Benchmark for KBiO2 (C2/c)

### Volume
| source | value | notes |
|---|---|---|
| experiment | 18.92 Å³/atom | diffraction |
| HSE06 | 19.72 Å³/atom | calculated |
| PBEsol | 18.76 Å³/atom | calculated |
| HSEsol | 18.59 Å³/atom | calculated |
| r²SCAN+D3(BJ) | 18.49 Å³/atom | calculated |
| MACE-MPA-0 (machine-learned potential) | 20.43 Å³/atom | calculated |
| PBE | 20.34 Å³/atom | calculated |
| r²SCAN+rVV10 | 18.42 Å³/atom | calculated |
| rev-vdW-DF2 | 18.92 Å³/atom | calculated |
| r2SCAN | 19.11 Å³/atom | calculated |
| PET-MAD-S 1.6 (machine-learned potential) | 19.14 Å³/atom | calculated |
| PET-OMAD-S (machine-learned potential) | 18.69 Å³/atom | calculated |
| BEEF-vdW | 20.78 Å³/atom | calculated |
| PET-MAD-S 1.6+D3(BJ) (machine-learned potential) | 18.55 Å³/atom | calculated |